First-principles data

According to r²SCAN, FeCoP (Pnma) has an exothermicity of reaction with solid S of 0.82 eV per S atom and a first-stage gravimetric S uptake capacity of 44.0 %.
According to r2SCAN+rVV10, orthorhombic InS (Pnnm) has a cell volume per atom of 23.7 Å^3/atom. Experiment gives InS (Pnnm) a volume of 23.29 Å³/atom (diffraction).
At the r2SCAN+rVV10 level, ordered Hf0.5Zr0.5Se (Pmmn) shows a cell volume per atom of 19.8 Å^3/atom.
According to r2SCAN+rVV10, ruthenium(VI) oxide (Ama2) has a D_calc of 4.43 g/cm3, an energy above the convex hull of competing phases of 319 meV per atom and a cohesion energy of 4.44 eV atom⁻¹.